First-principles data

We ran r2SCAN on cubic MgPt2Al in Fm-3m, No. 225 and found that its permittivity at 633 nm (ε1) is -7.4 and its permittivity at 633 nm (ε2) is 8.8.
When triclinic Co3Fe4(PO4)6 in P-1, No. 2 is calculated with r2SCAN+U, the Curie Weiss temperature is -83 K.
We ran HSE06 on rhombohedral CsAlSbH in R3m, No. 160 and found that its computed band gap is 2.4 eV.
We ran HSE06 on tetragonal Sr4Hf3O10 in I4/mmm, No. 139 and found that its computed band gap is 5.3 eV.
When cubic SnN2 in Pa-3, No. 205 is calculated with r2SCAN, the computed least direct gap is 1.83 eV and the computed band gap with spin-orbit coupling is 1.59 eV.
When rhombohedral Li3Y3PaS8 in R-3m, No. 166 is calculated with r2SCAN, the net moment is 0.1 μB/atom.
When triclinic C17H11N3 in P-1, No. 2 is calculated with r2SCAN+rVV10, the mean electron mass is 5.30 m_e.
When Mg14NiAlO16 in Pmmm is calculated with r2SCAN+U, the gap slope with pressure is 32.2 meV/GPa, the computed gap slope with log volume is -5.41 eV and the hydrostatic bulk modulus is 168 GPa.
When orthorhombic Zr3TiGa2 in Cmmm, No. 65 is calculated with r2SCAN, the net moment is 0.0 μB/atom.
We ran r2SCAN on orthorhombic Pd5CuZn6 in Cmmm, No. 65 and found that its colour CIELAB (L*) is 81, its colour CIELAB (a*) is 4, its colour CIELAB (b*) is 11 and its colour CIELAB (C*) is 12.
We ran r2SCAN on hexagonal Mn10Ge3Si3 in P-62m, No. 189 and found that its volume is 13 Å³/atom.
When LiV(PO4)F in P-1 is calculated with r2SCAN+U, the bulk modulus is 88 GPa.
When rhombohedral Mn2Ti3Sb(PO4)6 in R3, No. 146 is calculated with HSE06, the computed band gap is 1.9 eV.
We ran r2SCAN+U on rhombohedral SrMn(CO3)2 in R-3, No. 148 and found that its mean Bader charge (Sr) is 1.71 e, its mean Bader charge (Mn) is 1.63 e, its mean Bader charge (C) is 2.36 e and its mean Bader charge (O) is -1.34 e.
We ran r2SCAN+rVV10 on orthorhombic KLiUTe3 in Cmcm, No. 63 and found that its distance to the next valence band of its spin is 0.04 eV.
We ran r2SCAN on cubic YAg3Pd4O12 in Im-3, No. 204 and found that its colour CIELAB (L*) is 72, its colour CIELAB (a*) is -5, its colour CIELAB (b*) is 5 and its colour CIELAB (C*) is 7.
When tetragonal Cs2ThBr5Cl in I4mm, No. 107 is calculated with r2SCAN+rVV10, the energy above hull is 10 meV/atom, the cohesive energy is 4.01 eV/atom, the density is 4.60 g/cm³ and the formation energy with spin-orbit coupling is -2.157 eV/atom.
We ran r2SCAN on orthorhombic PtAuSn2 in Pmmn, No. 59 and found that its unscreened plasma energy of free electrons is 5.29 eV, its least unscreened plasma energy over polarisations is 4.21 eV, its lowest plasmon is 11.50 eV, its plasmonic quality −ε1/ε2 at 633 nm is 0.24, its sunlight absorbed by an opaque piece is 36 % and its daylight through a 10 nm film is 22 %.
We ran r2SCAN on rhombohedral Ba2Pd6BiAs in R-3m, No. 166 and found that its elastic constant (C11) is 119 GPa, its elastic constant (C12) is 59.4 GPa, its elastic constant (C13) is 65.4 GPa, its elastic constant (C33) is 89.8 GPa, its elastic constant (C44) is 16.7 GPa and its elastic constant (C14) is -9.9 GPa.
When monoclinic AgHI in C2/m, No. 12 is calculated with r2SCAN+rVV10, the hole density of states mass is 5.1 m_e, the effective density of valence states at 300 K is 2.8e+20 per cm³ and the distance to the next valence band is 0.00 eV.
We ran r2SCAN on orthorhombic Mg2Pd8Si in Immm, No. 71 and found that its electrons per atom (filled shells, Pd 4d) is 9.5, its band centre from the Fermi level (filled shells, Pd 4d) is -2.67 eV, its electrons per atom (filled shells, Si 3p) is 2.5 and its band centre from the Fermi level (filled shells, Si 3p) is -4.37 eV.
When C19H16F4O in P-1 is calculated with r2SCAN+rVV10, the energy of formation is -0.2 eV/atom.
When monoclinic Cs2CrH4F10 in P2_1/c, No. 14 is calculated with r2SCAN+U, the elastic constant (C44) is 10.0 GPa, the elastic constant (C55) is 9.6 GPa, the elastic constant (C66) is 10.0 GPa, the elastic constant (C15) is 3.3 GPa, the elastic constant (C25) is 3.6 GPa and the elastic constant (C35) is 0.7 GPa.
We ran r2SCAN on monoclinic Tm2Mo3Si4 in P2_1/c, No. 14 and found that its elastic constant (C11) is 303 GPa, its elastic constant (C12) is 118 GPa, its elastic constant (C13) is 95.0 GPa, its elastic constant (C22) is 299 GPa, its elastic constant (C23) is 89.2 GPa and its elastic constant (C33) is 333 GPa.
When tetragonal Y5Rh2Sb in I4/mcm, No. 140 is calculated with r2SCAN, the nearest neighbours (Y–Rh) is 2.89 Å and the nearest neighbours (Y–Sb) is 3.30 Å.
When PdRhTe6 in R-3 is calculated with r2SCAN+rVV10, the interband ε2 (0.5 eV) is 61, the interband ε2 (0.75 eV) is 56, the interband ε2 (1 eV) is 60, the interband ε2 (1.25 eV) is 47, the interband ε2 (1.5 eV) is 40 and the interband ε2 (2 eV) is 27.
When CdI2-type germanium(II) iodide is calculated with HSE06, the computed band gap is 2.6 eV. Measurements on it find a band gap of 2.59 eV (optical measurement).
We ran r2SCAN+rVV10 on CsKGeSe2S in C2/m and found that its energy above hull is 2 meV/atom, its cohesive energy is 3.45 eV/atom and its density is 3.71 g/cm³.
We ran r2SCAN+rVV10 on minyulite (KAl2(PO4)2F·4H2O) and found that its quadrupole coupling size (Al) is 1.89 MHz, its highest NQR line (Al) is 0.532 MHz, its field gradient Vzz (P) is -0.73 ×10²¹ V/m², its field gradient's asymmetry (P) is 0.33, its field gradient Vzz (F) is 8.75 ×10²¹ V/m² and its field gradient's asymmetry (F) is 0.28.
When monoclinic KNaCd3O4 in Cm, No. 8 is calculated with r2SCAN, the mean Bader charge (K) is 0.84 e, the mean Bader charge (Na) is 0.85 e, the mean Bader charge (Cd) is 1.13 e and the mean Bader charge (O) is -1.27 e.
We ran r2SCAN on PdPt3B2 in Pm and found that its states at the Fermi level is 0.21 per eV per atom.
When monoclinic CuZnAl in P2_1/m, No. 11 is calculated with r2SCAN, the interband ε2 (3 eV) is 18 and the interband ε2 (5 eV) is 5.2.